First-principles data

We ran PBEsol on LiMgAgSn (space group F4̄3m) and found that its bulk modulus B is 59 GPa.

We ran HSE06@PBE on MgAg₂GeTe₄ (space group I4̄) (-2.4% equibiaxial strain in (001), other strain components zero) and found that its computed Eg (direct) is 1.140 eV.

We ran LDA on Ru (space group Im-3m) and found that its volume per atom is 13.6 Å³/atom. Measurements on Ru (P63/mmc) find a volume of 13.55 Å³/atom (diffraction).

We ran rVV10 on Sn₂NbMo₂S₁₀ (space group P3̄m1) and found that its density of states within about 0.4 eV of the Fermi energy is 0.422 states/eV per atom.